MoO2 (space group Fm-3m); r²SCAN+U (remark: without LO-TO splitting); highest zone-center phonon: 607 cm-1 [expt.: MoO2 (monoclinic, P21/c): highest zone-centre phonon 740 cm⁻¹ (film, Raman spectroscopy)]
KPb2Br5 (space group I4/mcm); r²SCAN+rVV10; isochoric specific heat at 298 K: 0.230 J/(g K)
G-phase Ti6Co16Si7; r2SCAN meta-GGA; rms displacement along one axis at 0 K (Ti): 0.044 Å; rms displacement along one axis at 0 K (Co): 0.037 Å; rms displacement along one axis at 0 K (Si): 0.044 Å
Ga2Se2S (space group Cc); r2SCAN meta-GGA; largest shear thickness coupling k2: 2.0 %; largest clamped film e31f: 0.27 C/m²; largest harvesting figure: 0.72 GPa
2H-MoSe2; r²SCAN with spin–orbit coupling (remark: The undoped crystal's own electrons and holes change the coefficient by 10 μV/K or more up to 10¹⁸ per cm³ at 900 K, and the second set's often at heavier doping and lower temperature too. Those values hang on the gap, and on giving electrons and holes the same relaxation time. r2SCAN usually makes a gap too narrow. HSE06 gives these bands a gap of 1.37 eV); undoped Seebeck coefficient (600 K): -192 μV/K; undoped Seebeck coefficient (900 K): -110 μV/K
Ca2MgSb2 (space group Cmc21), valence-band holes; HSE06 with spin–orbit coupling; Seebeck coefficient at 900 K (doping 1e+18 per cm³): 484 μV/K; Seebeck coefficient at 900 K (doping 1e+19 per cm³): 338 μV/K; Seebeck coefficient at 900 K (doping 1e+20 per cm³): 171 μV/K; Seebeck coefficient at 900 K (doping 1e+21 per cm³): 64 μV/K
SrCa2S3 (space group P-3m1); r2SCAN meta-GGA; rms displacement along one axis at 0 K (Sr): 0.041 Å; rms displacement along one axis at 0 K (Ca): 0.051 Å; rms displacement along one axis at 0 K (S): 0.052 Å
CaLa2B10O19 (space group C2), 300 K; r2SCAN meta-GGA; frequency below which heat is carried in 100 nm grains (50%): 78 cm-1; frequency below which heat is carried in 100 nm grains (90%): 349 cm-1
TlHoS2 (space group R-3m), valence-band holes; r²SCAN with spin–orbit coupling; Seebeck coefficient at 900 K (doping 1e+18 per cm³): 526 μV/K; Seebeck coefficient at 900 K (doping 1e+19 per cm³): 330 μV/K; Seebeck coefficient at 900 K (doping 1e+20 per cm³): 153 μV/K
LaSc3S6 (space group P21/m), 600 K; r2SCAN meta-GGA; median free path (heat carriers): 9.7 nm; median speed (heat carriers): 2.8 km/s; median lifetime (heat carriers): 3.5 ps
NbOBr2 (space group C2); r²SCAN and r²SCAN+rVV10 (remark: signs depend on the cell's orientation); Pockels coefficient (r63): 0.45 pm/V; Pockels coefficient (r61): -0.36 pm/V
Zn2GeSe4 (space group I-4); r2SCAN meta-GGA; elastic constant (C11): 68.8 GPa; elastic constant (C12): 39.5 GPa; elastic constant (C13): 30.5 GPa; elastic constant (C33): 64.8 GPa; elastic constant (C44): 33.1 GPa; elastic constant (C66): 43.7 GPa